| Compound | Symmetry | System | expt. | Theory | Remark | Result |
|---|---|---|---|---|---|---|
| GdNi₄In | F4̄3m | - | saturation moment per atom = 1.15 μB (powder, 2 K, SQUID magnetometry) | AM05+U | - | magnetic moment per atom 1.16 Bohr magnetons per atom |
| CsAuSe2S | C2/c | (001) surface, 14.1 Å film | - | DFT (PBEsol) | - | surface energy 0.12 J/m^2 |
| InAl₂AsSb₂ | P1 | neutral missing antimony atom (v_Sb) (next to 3 Al and 1 In), simulation box of 24 atoms | - | DFT (PBEsol) | - | calculated ε(lowest unoccupied) − ε(highest occupied) 0.000 eV |
| CoNi2Cu2Al5 | P4mm | - | - | r2SCAN+rVV10 | - | electronic density of states near the Fermi level (within about 0.2 eV) 0.288 states/eV per atom; highest spin magnetic moment among all atomic sites 0.855 μ_B |
| ordered GaAs₀.₆₂₅Sb₀.₃₇₅ | Pmm2 | neutral missing arsenic atom (v_As) (site 3 of 4), relative to the pure elements, supercell of 32 atoms | - | HSE06 hybrid DFT | doubtful: it includes the strain energy of another functional's geometry | defect formation energy 3.64 eV |
| Ta4GaTe4S4 | F-43m | - | - | DFT-LDA | - | mean atomic volume 23.4 A^3/atom |
| AgInGeS₄ | I4̄ | lead incorporated on the indium sublattice (Pb_In), 1 out of 5 | - | DD-r2SCANH | - | calculated widest DOS gap near the Fermi level EF 1.224 eV; calculated ε(lowest unoccupied) − ε(highest occupied) 0.996 eV; total spin magnetic moment of the cell 0.999 μ_B; highest spin magnetic moment among all atomic sites 0.143 μ_B |
| SrPt₄Ga₂ | P4₂/mnm | neutral missing strontium atom (v_Sr), relative to the pure elements, supercell of 28 atoms | - | HSE06 hybrid DFT | doubtful: it includes the strain energy of another functional's geometry | defect formation energy 2.79 eV |
| ZrCuSn | P6̄m2 | (112̄0) slab, 4.4 Å thick | - | vdW-DF2 | - | electronic density of states near the Fermi level (within about 0.2 eV) 0.833 states/eV per atom |
| TiNb₅ | Cmmm | (100) slab, 6.9 Å thick | - | r2SCAN meta-GGA | - | workfunction 4.63 eV |
| In₂SSe₂ | - | sheet | - | HISS | - | electron affinity 4.27 eV |
| Sc₅O₂ | C2/c | - | - | r2SCAN meta-GGA | - | electronic density of states near the Fermi level (within about 0.4 eV) 0.992 states/eV per atom |